Simulation summary

Crystal  Theory  Average volume per atom [Å³ per atom]  observed
D019 SnFe₃  DFT-r2SCAN  14  volume = 13.98 Å³/atom (diffraction)